TiWC (#65); DFT-LDA (remark: doubtful: it includes the strain energy of another functional's geometry); formation energy per atom: -0.4 eV/atom
LaTe (lanthanum monotelluride) (#194); PBEsol+D3(BJ) (remark: doubtful); density of states within about 0.2 eV of the Fermi energy: 0.769 states/eV per atom
zinc-blende magnesium telluride; PBE+D3(BJ); average volume per atom: 33 Å3/atom [measured: MgTe (P63mc): volume 33.00 Å³/atom (diffraction)]
zinc-blende gallium(III) arsenide; HSEsol; computed minimum direct band gap: 1.323 eV [measured: band gap 1.43 eV (sphalerite, at Γ)]
CaB₂SnO₆ (#148); DFT (PBEsol); Hill-averaged shear modulus GH: 60.46 GPa; polycrystalline Young's modulus (Hill): 156.0 GPa; elastic stiffness coefficient c11: 268.0 GPa; elastic stiffness coefficient c12: 93.14 GPa; elastic stiffness coefficient c13: 80.19 GPa
wurtzite silicon carbide, (101̄0) in-plane biaxial strain of -2.25%; DFT (PBE) (remark: without LO-TO splitting); highest phonon wavenumber at q = 0 (without LO–TO splitting): 873 cm-1 [measured: unstrained SiC (3-layer polytype, F-43m): highest zone-centre phonon 795 cm⁻¹ (Raman)]
O3-RhNaO₂ (#166); DFT-LDA; average volume per atom: 10 Å3/atom [measured: volume 10.75 Å³/atom (diffraction)]
MgCa₂C₃N₆ (#12); DFT (PBEsol); bulk modulus B: 83 GPa